Computed values

La2Y2O4I3Br (I4mm)
functional: optB88-vdW
remark: doubtful
hole effective mass (harmonic mean over directions): 0.741 m_e

Zn2LaBiO6 (R-3, no. 148), shear strain of +3.6% between the [11-20] and [1-100] directions
functional: HSE06 hybrid DFT
computed minimum vertical band gap: 3.412 eV
strain energy: 3.479 meV atom⁻¹
shear component of the stress tensor: 2.183 GPa

TaCoNi2Si5 (Imm2, no. 44)
functional: r2SCAN meta-GGA
formation energy per atom: -0.4 eV/atom

TlMgSbBr6 (P-31m, no. 162)
functional: HSE06 hybrid DFT
formation energy per atom: -1.1 eV/atom

Ge13C (Imm2), on the lattice of Si13C
functional: DFT (PBEsol)
electronic density of states near the Fermi level (within about 0.4 eV): 0.071 states/eV per atom

perovskite yttrium orthoscandate, uniaxially strained by +1% along [100]
functional: r2SCAN meta-GGA
median optical transition energy: 8.829 eV
strain energy: 0.959 meV atom⁻¹
uniaxial stress (+ tensile, − compressive): 2.655 GPa

Sr3Zn2Sn2 (Immm, no. 71)
functional: r2SCAN meta-GGA
remark: doubtful: it includes the strain energy of another functional's geometry
formation energy per atom: -0.6 eV/atom

ZrTi2PdNi3P4 (Pm, no. 6), +3% isotropic strain within the (001) plane
functional: DFT (PBEsol)
computed band gap: 0.0 eV

GaIn3AlN5 (R3m, no. 160)
functional: r2SCAN+D4
volume: 14 Å^3/atom

P3Cl14Br (I4/m, no. 87), uniaxially strained by -3% along [110]
functional: HSE06 hybrid DFT
volume: 28 Å^3/atom

LaMnSbO6 (P312), -1% biaxial strain in the (0001) plane
functional: DFT (PBEsol)
volume: 13 Å^3/atom

SnZrTiSe6 (Cm, no. 8)
functional: rev-vdW-DF2
volume: 25 Å^3/atom

Hf3TiS4Se4 (P-3m1, no. 164)
functional: r2SCAN+D3(BJ)
formation energy per atom: -1.7 eV/atom

Y2PdCu3Ga4 (P-4m2, no. 115)
functional: HSE12s
electronic density of states near the Fermi level (within about 0.2 eV): 0.400 states/eV per atom

Zr3Pd2Ni2P4 (Pm, no. 6)
functional: r2SCAN meta-GGA
computed band gap: 0.0 eV

Ru4NiAl5 (C2/m, no. 12), uniaxially strained by +3% along [010]
functional: TM
electronic density of states near the Fermi level (within about 0.2 eV): 0.490 states/eV per atom

Ni5Ag3 (Fmmm)
functional: r2SCAN meta-GGA
electronic density of states near the Fermi level (within about 0.2 eV): 0.863 states/eV per atom
spin polarization ratio near the Fermi energy: -66.65 %
highest spin magnetic moment among all atomic sites: 0.678 Bohr magnetons

Zr2Ti2Fe2As3 (Amm2, no. 38)
functional: DFT (PBEsol)
volume: 15 Å^3/atom

PtMo2Se2Te4 (P-6m2, no. 187), -1% isotropic strain within the (0001) plane
functional: rev-vdW-DF2
volume: 25 Å^3/atom

rock salt indium monophosphide, uniaxially strained by +1.6% along [110]
functional: PET-OMAD-S (machine-learned potential)
strain energy: 1.280 meV atom⁻¹
uniaxial stress (+ tensile, − compressive): 1.266 GPa

Ga6Al2P5Sb3 (R3m, no. 160), -0.8% isotropic strain within the (11-20) plane
functional: r2SCAN meta-GGA
strain energy: 1.453 meV atom⁻¹
half-trace of the in-plane stress tensor (compression negative): -1.206 GPa

Ta7Fe (I4/mmm, no. 139)
functional: PET-OMat-S (machine-learned potential)
frequency of the lowest Γ-point optical mode (negative values denote imaginary frequencies): 92.42 cm-1

C10H6Se2 (P-1), at 1 GPa
functional: HSE06+D3
volume: 11 Å^3/atom
experimental value: C10H6Se2 (P-1) at ambient pressure: volume = 12.25 Å³/atom (298 K, diffraction)

Rb2BaCd2S4 (C2/m, no. 12)
functional: r2SCAN meta-GGA
formation energy per atom: -1.4 eV/atom

Co3Pd4Ni (Pmm2), +1% uniaxial strain along [010]
functional: DFT (PBEsol)
electronic density of states near the Fermi level (within about 0.2 eV): 1.185 states/eV per atom
spin polarization ratio near the Fermi energy: -76.88 %
highest spin magnetic moment among all atomic sites: 1.995 Bohr magnetons
strain energy: 1.128 meV atom⁻¹
uniaxial stress (+ tensile, − compressive): 2.707 GPa

Ge2SnSiP4 (I-4, no. 82)
functional: DFT (PBEsol)
remark: doubtful: it relaxed to a cell whose proportions differ from the given one's by over 8%
volume: 20 Å^3/atom

Nb4WCr3N4 (Amm2, no. 38)
functional: r2SCAN meta-GGA
volume: 11 Å^3/atom

Hf2OsAl3 (P63/mmc, no. 194)
functional: HSE06 hybrid DFT
bulk modulus B: 166 GPa

Mn3Fe2Co2 (R3m, no. 160)
functional: r2SCAN meta-GGA
remark: doubtful: a missing or small moment may come from starting with too little spin, or none
formation energy per atom: 0.5 eV/atom

Hf3Mn3Ru4Ir2 (P4/mmm, no. 123)
functional: HSEsol
electronic density of states near the Fermi level (within about 0.4 eV): 0.389 states/eV per atom
spin polarization ratio near the Fermi energy: 53.21 %
highest spin magnetic moment among all atomic sites: 4.180 Bohr magnetons

SnGeSeTe (R3m, no. 160), uniaxially strained by +3% along [0001]
functional: rVV10
strain energy: 2.124 meV atom⁻¹
uniaxial stress (+ tensile, − compressive): 0.757 GPa

YWAs3 (P21/m, no. 11)
functional: DFT-LDA
remark: doubtful: it includes the strain energy of another functional's geometry
formation energy per atom: -0.1 eV/atom